Computed values

Sr₅Br₈Cl₂ (P4/n) by r2SCAN => enthalpy of formation -2.5 eV per atom
CdAg₂SiTeS₃ (Cm) by GW (G0W0@r²SCAN) => theoretical band gap E_g 1.7 eV
SnInTe (R3̄m) by r²SCAN+rVV10 => mean atomic volume 36 A^3/atom
V₃Te₂ (I4/mmm) by r2SCAN (remark: the magnetic order is undecided) => magnetization M 0.3 μB/atom
AlCrB (Cmcm) by r2SCAN => G 160 GPa, Young's modulus E 380 GPa
SnIrHf (P6̄2m) by r2SCAN => enthalpy of formation -0.8 eV per atom
GdLa₃O (Pm3̄m) by HSE06 => theoretical band gap E_g 0.0 eV
Mg₆Ge₂Si (Immm) by r2SCAN => ε_elec from r2SCAN 12.82
GaV₈ (I4/mmm), (100) slab by r2SCAN => surface energy 2.4 J/m2
quaternary Heusler SnRhCoMn (F4̄3m) by r2SCAN => magnetization M 1.3 μB/atom; vs experimental value: saturation moment per atom = 1.208 μB (5 K, SQUID magnetometry)
Fe5Ni2 (R-3m) by r2SCAN => highest magnetic moment on any atom 3.00 μ_B, μ_0M 2.29 T, unsigned degree of spin polarisation at E_F 64 %, FM stabilisation energy against the most favourable competing order 119 meV per magnetic atom
V₉NiO₁₅ (P1̄) by r2SCAN => calculated density 5.08 g/cc, energy relative to the most stable decomposition products 28 meV per atom, cohesive energy E_c 6.11 eV per atom, N(E_F) 0.37 per eV per atom
In₂NiCa (Cmcm), (041) slab, no spin by r2SCAN => surface energy 0.9 J/m2
Al₂MgS₄ (R3̄m) by HSE06 => theoretical minimum vertical gap between the valence and conduction bands 3.17 eV; vs experimental value: Al2MgS4 (Pnma): optical gap = 4.33 eV (at 13 K, by optical absorption, on a single crystal)
Sn₂Mg₂AsP₃ (C2) by r2SCAN => bulk elastic modulus 60 GPa
pyroxene MnCaGe₂O₆ by r²SCAN+U => mean atomic volume 12 A^3/atom